DFT results

Compound & Space group & System & Theory & Result & experiment \\
\hline
defect chalcopyrite zinc thiogallate & I$\bar{4}$, No. 82 & - & r2SCAN & lattice constant a 5.312 angstrom; lattice parameter c 10.39 angstrom & a = 5.274, c = 10.44 Å (thiogallate) \\
AgScS2 & R3m & (11-20) surface, 5.6 Å film & PBE & computed E$_g$ (direct) 1.661 eV & - \\
cadmium tin arsenide (CdSnAs$_2$) & R$\bar{3}$m, No. 166 & (11$\bar{2}$0) facet, d$_{slab}$ = 7.9 Å & rSCAN & electron work function 4.82 eV & - \\
silver hydrogen fluoride (AgHF$_2$) & R$\bar{3}$m, No. 166 & (10$\bar{1}$0) facet, d$_{slab}$ = 6.7 Å & PBE & electron affinity 5.37 eV & - \\
ZrTi2Ta2N5 & Immm & - & SCAN & DOS within ~0.4 eV of E$_F$ 0.437 states/eV per atom & - \\
Ba3Zn3AsPTeO14 & P3 & - & MACE-MPA-0 (machine-learned potential) & formation energy -2.20 eV per atom & - \\
WMoS4 & - & Ga substituting for W in a sheet, 16.7% Ga & HSE06 & E$_{vac}$ − E$_{VBM}$ 6.12 eV & - \\
(10$\bar{1}$0) InAlO$_3$ surface & P6$_3$/mmc, No. 194 & d$_{slab}$ = 8.5 Å & PBEsol & mean nearest-neighbour (NN) spacing 1.911 angstrom; extent of the slab's atomic coordinates along the surface normal 7.671 angstrom; minimum interatomic distance 1.758 angstrom & - \\
(100) o-hafnia surface & Pca2$_1$, No. 29 & d$_{slab}$ = 7.8 Å & PBEsol & mean nearest-neighbour (NN) spacing 1.986 angstrom; extent of the slab's atomic coordinates along the surface normal 7.284 angstrom; minimum interatomic distance 1.955 angstrom & - \\
cadmium selenide (CdSe) & - & (10$\bar{1}$0) thin film, around 11 Å in thickness & HSE03 & computed band gap 1.93 eV & - \\
(100) BVS$_4$ surface & I$\bar{4}$, No. 82 & d$_{slab}$ = 5.0 Å & PET-OMat-S (machine-learned potential) & γ$_{surf}$ -0.02 J m-2 & - \\
(11$\bar{2}$0) ordered GaP$_{0.5}$As$_{0.5}$ surface & P3m1, No. 156 & d$_{slab}$ = 3.9 Å & PET-MAD-S 1.6 (machine-learned potential) & γ$_{surf}$ 0.57 J m-2 & - \\
GeBiSb3Te7 & P3m1 & neutral Te vacancy (site 5 of 7), 36-atom cell & rVV10 & average outward breathing displacement of the defect's nearest neighbours -0.059 angstrom; largest atomic shift in the host crystal 0.660 angstrom & - \\
BTO (BaTiO$_3$) & Amm2, No. 38 & at a (001) biaxial strain of +1% & LDA & lattice constant a 3.974 angstrom; b-axis length 5.661 angstrom; lattice parameter c 5.585 angstrom & BaTiO3 (Amm2): a = 3.981, b = 5.671, c = 5.69 Å (diffraction, on the paper's own axes) \\
sodium bismuth sulfide (NaBiS$_2$) & R$\bar{3}$m, No. 166 & (11$\bar{2}$0) facet, d$_{slab}$ = 8.0 Å & LDA & computed band gap 1.72 eV & NaBiS2 (alloy, Fm-3m): band gap 1.4 eV (nanostructure, optical absorption) \\
PbI2 & P42/mnm & (001) surface, 4.7 Å film & PBEsol & mean nearest-neighbour (NN) spacing 2.956 angstrom; extent of the slab's atomic coordinates along the surface normal 2.721 angstrom; minimum interatomic distance 2.956 angstrom & - \\